[PET-OMat-S (machine-learned potential)] LiMgAlO₃ in Imm2: cell volume per atom = 8.6 Å³ per atom
[PET-OMat-S (machine-learned potential)] LaSc2Ga2 in I4/mmm: cell volume per atom = 24.4 Å³ per atom
[PBEsol] Rb6Te2SeS in P3: cell volume per atom = 39.8 Å³ per atom
[AM05] zincblende CoN, at p = 12 GPa: cell volume per atom = 8.9 Å³ per atom
[PBEsol] BaSrCl4 in P4/mmm: cell volume per atom = 29.5 Å³ per atom
[optB86b-vdW] Sn₂PtSSe₅ in P3m1, at p = 6 GPa: cell volume per atom = 21.1 Å³ per atom
[r2SCAN+rVV10] SnTe in Pnma, at p = 3 GPa: cell volume per atom = 29.4 Å³ per atom [experimental value: SnTe (Fm-3m) at ambient pressure: volume 31.11 Å³/atom (diffraction)]
[MEAM (force field)] MnFe2 in Cmcm, +2.4% biaxial strain in the (100) plane: cell volume per atom = 12.3 Å³ per atom
[PET-OMat-S (machine-learned potential)] In₄PAs₂Sb in R3m: cell volume per atom = 30.5 Å³ per atom
[OFR2] TiNbGe in I4/mmm: cell volume per atom = 16.7 Å³ per atom
[HSE06] In2O in P63mc: cell volume per atom = 20.4 Å³ per atom
[r²SCAN] Ba₂PtAu in Amm2, at p = 3 GPa: cell volume per atom = 29.5 Å³ per atom